With HSE06@PBE, we obtain for Mg3PbO4 in I4mm a computed E_gap of 3.61 eV.
With PBEsol+SOC, we obtain for a (001) slab of molybdenum digermanide (approximately 12 Å thick) a computed E_gap of 0.00 eV.
In experiments on WMoS2Se2 (alloy, P63/mmc), the optical gap is 1.74 eV (nanostructure, UV-Vis absorbance). With r²SCAN+D3(BJ), we obtain for a sheet of WMoS2Se2 in Pm (2 layers) a computed E_gap of 0.89 eV.
Experiment gives bulk AuCu3 (Pm-3m) a band gap of 0 eV (a metal, no gap). With DFT (PBE), we obtain for the (111) surface of L12 AuCu3 in Pm-3m (4.4 Å film) a computed E_gap of 0.00 eV.